DFT results

Formula & Symmetry & Case & measured & Theory & Remark & Calculated band gap [eV] \\
\hline
Cs$_{2}$Cu$_{2}$ZrTe$_{4}$ & No. 21 & - & - & hybrid DFT (HSE06) & - & 1.60 \\
Hf$_{3}$TiN$_{2}$ & No. 38 & +1% (001) biaxial strain, out-of-plane dimension fixed & - & OFR2 & - & 0.00 \\
MgLa$_{2}$SnO$_{6}$ & No. 148 & - & - & evGW0@r2SCAN & - & 7.07 \\
C$_{6}$Al$_{2}$Cl$_{10}$N$_{2}$S$_{4}$ & No. 2 & under an applied pressure of 1 GPa & - & DFT (LDA) & - & 0.84 \\
C$_{6}$H$_{3}$F$_{3}$ & No. 15 & - & - & r2SCAN+D3(BJ) & - & 4.75 \\
Ga2PN & Pmc21 & - & - & DFT-PBEsol & doubtful: the gap is so narrow that the bands may be crossed or inverted & 0.14 \\
Zr3AlN & Cmcm & +3% uniaxial strain along [001] & - & hybrid DFT (HSE06) & - & 0.00 \\
GaBAs$_{2}$ & No. 160 & constrained to the InBAs$_{2}$ lattice & - & BEEF-vdW & - & 0.00 \\
SrCuO2 & Cmcm & at 5 GPa & SrCuO2 (Cmcm) at ambient pressure: band gap 1.42 eV (single crystal, 300 K, polarized absorption) & DFT (r2SCAN) & - & 0.00 \\
CdSnO3 & R-3 & R-3 order with 62% unlike pairs & CdSnO3 (Pnma): optical gap 3.0 eV (at an unstated temperature) & hybrid DFT (HSE06) & - & 0.97 \\
TiFe$_{5}$ & No. 216 & - & - & vdW-DF-cx+SOC & doubtful & 0.00 \\
CuTeAsSe & No. 160 & - & - & hybrid DFT (HSE06) & - & 0.66 \\
Mn$_{2}$Pt$_{10}$AsP & No. 139 & non-spin-polarized & - & rMS-RPBEl & - & 0.00 \\
1T-HfSe2 & P-3m1 & - & band gap 1.1 eV & HSE06+D3(BJ) & - & 0.77 \\
As2O3 & R3m & -3% uniaxial strain along [1-100], other dimensions held & unstrained As2O3 (monoclinic, P21/c): band gap 4.0 eV & r2SCANh & - & 4.45 \\
Mo$_{3}$Co$_{3}$Al$_{2}$ & No. 155 & - & - & hybrid DFT (HSE06) & - & 0.00 \\
Ba$_{2}$SrGaO & No. 123 & - & - & DFT (LDA) & - & 0.00 \\
In4HgTe3 & P2/c & - & - & SG4 & - & 0.00 \\
Sr2UCu2S5 & C2/m & - & - & hybrid DFT (HSE06) & - & 1.51 \\
Na2CN2 & C2/m & -1% biaxial strain in the (001) plane & - & SCAN0 & doubtful: the differences between the cells may be largely numerical noise or rounding & 5.13 \\
TaMo$_{2}$S$_{4}$ & No. 12 & constrained to the VMo$_{2}$S$_{4}$ lattice & - & hybrid DFT (HSE06) & - & 0.00 \\
AlGeTaO6 & P42nm & +3% uniaxial strain along [001], other dimensions held & - & hybrid DFT (HSE06) & - & 3.56 \\
α-cristobalite GeO2 & P41212 & +3.6% shear strain between [100] and [001] & unstrained GeO2 (rutile, P42/mnm): band gap 4.68 eV (10 K, optical absorption) & hybrid DFT (HSE06) & - & 5.52 \\
orthorhombic tritantalum pentanitride & - & under +2.25% shear between [001] and [010] & - & GLLB-SC & - & 2.63 \\